Compound, Symmetry, System, Method, Remark, Calculated band gap Eg [eV], measured
CsKCl₂, Cmcm, -, DFT (r2SCAN), -, 5.2, -
BaSr₃H₆N₂Se₁₂, P-6, -, DFT (PBE), doubtful: the gap is so narrow that the bands may be crossed or inverted, 0.1, -
InAl₂As₃(010), Imm2, slab thickness = 18.7 Å, HSEsol, -, 1.5, -
Co₂NiSi₆(10-10), P-3m1, slab thickness = 9.8 Å, DFT (PBEsol), -, 0.0, -
Cs2PtClF5, I4mm, -, HSEsol, -, 4.2, -
CdHgSSe(11-20), R3m, slab thickness = 6.4 Å, HSE03, -, 1.8, -
Cu₂HgZn(110), Pmmm, slab thickness = 4.3 Å, DFT (PBE), -, 0.0, -
NiRuSi₄, P4/mmm, -, DFT (r2SCAN), -, 0.0, -
PtAl₂ (platinum dialuminide), I4/mcm, "(100) slab, slab thickness = 6.1 Å", DFT (r2SCAN), -, 0.0, "bulk PtAl2 (Fm-3m): band gap = 0 eV (a metal, no gap)"
In2BPSb2, P3m1, "(11-20) surface, 6.3 Å film", r2SCAN+SOC, -, 0.0, -
scheelite-type silver pertechnetate, -, -, DFT (r2SCAN), -, 1.7, -
Mg₂H₂O₃, P-3m1, "nanosheet, 1 layer thick", rev-vdW-DF2, -, 2.4, -
CuPt-ordered Ga₂AsSb, -, -, r2SCAN+D3(BJ), -, 0.0, "GaAs0.5Sb0.5 (alloy, F-43m): band gap = 0.81 eV"
InGa₂Al₂N₅, Cm, -, HSE06@PBE, -, 2.9, -
HgCdTe2, P-4m2, -, DFT (PBEsol), -, 0.0, -
Ba₆SiGeI₄, Fdd2, -, HSE06@PBE, -, 0.7, -
Ti2O, -, "(10-10) film, about 10 Å thick, with Ag for the outermost Ti", hybrid DFT (HSE06), -, 0.0, -
4H-tin(IV) sulfide, P6₃mc, -, HSE06@PBE, -, 1.9, "band gap = 2.22 eV (4-layer polytype, optical absorption)"
zinc-blende boron nitride(110), -, slab thickness = 8.9 Å, HSE06@PBE, -, 3.8, "bulk BN (cubic, F-43m): band gap = 6.4 eV"
rock-salt zinc(II) oxide(001), -, slab thickness = 10.7 Å, PW91, -, 0.9, "bulk ZnO (wurtzite, P63mc): band gap = 3.35 eV (300 K, direct)"
InS (indium monosulfide), P-6m2, "nanosheet, 1 layer thick", PBE0@PBE, -, 3.4, "bulk InS (Pnnm): band gap = 1.9 eV (single crystal, 300 K, optical measurements)"
LuYIr6BC3, P-6m2, -, SCAN, -, 0.0, -
rock-salt lanthanum arsenide(110), Fm-3m, slab thickness = 10.9 Å, PBE+D3(BJ), -, 0.0, -
Nb₃Se₂S₄, P1, -, PBE+D3(BJ), -, 0.0, -